Calculated properties

Compound	Space group	Case	Functional	Result	experimental value
InC₃O₆H₃	R3m	-	r²SCAN	computed minimum direct energy gap 3.862 eV	-
MgCd₃Hg₂Te₆	P3m1	[1-100] axis strained by +3.6%, remaining dimensions unchanged	HSE06	computed minimum direct energy gap 0.719 eV	-
Ag₂ZnHfTe₄	I-42m	-	PBEsol	computed minimum direct energy gap 0.850 eV	-
cubic calcium fluoride	-	-	CAM-B3LYP	computed minimum direct energy gap 12.90 eV	smallest direct gap 11.7 eV (fluorite, single crystal, Γ15-Γ1 interband transition, above exciton peak, reflection spectra)
RbBrF6	R-3m	+1.5% biaxial strain in the (10-10) plane	TPSSh	computed minimum direct energy gap 5.030 eV	-
alpha-GeTe	R3m	+0.5% uniaxial strain along [1-100]	LDA	computed minimum direct energy gap 0.513 eV	-
BaBO3	P1	at 1.5 GPa	GW (G0W0 from HSE06)	computed minimum direct energy gap 6.771 eV	-
LaAuO₂	R-3m	+1% biaxial strain parallel to (0001)	N12	computed minimum direct energy gap 2.793 eV	-
Ga₂AlN₃	P3m1	-	GW (G0W0 from HSE06)	computed minimum direct energy gap 4.206 eV	Ga2AlN3 (alloy, P63mc): band gap 4.09 eV (film, photoluminescence peak)
ZnWO4	P2/c	-	GW (G0W0 from HSE06)	computed minimum direct energy gap 4.946 eV	-
ordered In₀.₂₅Ga₀.₅Al₀.₂₅As	Pmm2	+2.4% biaxial strain parallel to (100)	r2SCAN+D3(BJ)-ATM	computed minimum direct energy gap 0.611 eV	-
sulphur trioxide (SO₃)	P2₁/c	+1% biaxial strain parallel to (010)	PBE0-1/3	computed minimum direct energy gap 9.323 eV	-
MgSnSeO₆	P312	-	DD-RSH-CAM	computed minimum direct energy gap 5.650 eV	-
Cs₂TiBr₄Cl₂	I4/mmm	-	HSE12s	computed minimum direct energy gap 2.837 eV	-
ordered Al₀.₅Ga₀.₅P₀.₇₅As₀.₂₅	P3m1	-	HISS+SOC	computed minimum direct energy gap 2.518 eV	-
Li2SiTeO6	R3	-	HSE06	computed minimum direct energy gap 5.771 eV; reciprocal of the direction-averaged inverse hole effective mass 2.871 m0	-
La₄Ti₃O₁₂	R-3	-	r2SCAN+rVV10	computed minimum direct energy gap 3.455 eV	band gap 3.95 eV (powder, diffuse reflectance onset)
ordered Sr₀.₅Ca₀.₅ZrO₃	Imm2	fixed SrCaTi₂O₆ cell	HSE03+SOC	computed minimum direct energy gap 5.383 eV	-
lead(II) oxide (PbO)	P2₁3	fixed SnO cell	WC	computed minimum direct energy gap 1.985 eV	unstrained PbO (P4/nmm): smallest direct gap 2.84 eV (300 K, optical absorption)
Cu₂CdSiSe₄	Pmn2₁	[100] axis strained by +2%, remaining dimensions unchanged	DD-PBE0	computed minimum direct energy gap 1.227 eV	-
indium phosphide (InP)	-	[001]–[110] shear strain: +5.4%	HSE06	computed minimum direct energy gap 1.147 eV; strain energy 10.99 meV per atom; tangential stress 2.537 GPa	unstrained InP (sphalerite, F-43m): band gap 1.35 eV (at Γ)
MgZn₅Te₆	P3m1	-1.6% biaxial strain parallel to (10-10)	GW (G0W0 from PBEsol)	computed minimum direct energy gap 2.233 eV	-
PdPbCl6	R-3m	-	GW (G0W0 from r2SCAN)	computed minimum direct energy gap 2.683 eV	-
LaHfSbO6	P312	-	r2SCAN+D3(BJ)-ATM	computed minimum direct energy gap 4.169 eV	-
cubic Ca2Sn	Fm-3m	+2% uniaxial strain along [001]	HSE06	computed minimum direct energy gap 1.153 eV	unstrained Ca2Sn (PbCl2 type, Pnma): band gap 0.9 eV
K2NiF4-type strontium orthotitanate	-	-	HSE06	computed minimum direct energy gap 3.685 eV	-
ordered Cs₀.₂₅K₀.₂₅Rb₀.₅LiTe	I4mm	-	PBEsol	computed minimum direct energy gap 2.358 eV	-
Rb₂KTeH	P4/mmm	[100] axis strained by +3%, remaining dimensions unchanged	DD-PBE0	computed minimum direct energy gap 4.195 eV	-
LaNiBi	F-43m	[001]–[110] shear strain: +1.2%	WC	computed minimum direct energy gap 0.574 eV	-
Na₂LaBiS₄	P2/m	-	HSE06	computed minimum direct energy gap 2.881 eV; reciprocal of the direction-averaged inverse hole effective mass 0.541 m0	-
KBa₂InBr₆	R3	-	HSE06	computed minimum direct energy gap 4.527 eV; reciprocal of the direction-averaged inverse hole effective mass 5.474 m0	-
ordered Sn₀.₁₂₅Si₀.₈₇₅	Pmm2	-	GW (G0W0 from HSE06)	computed minimum direct energy gap 1.101 eV	-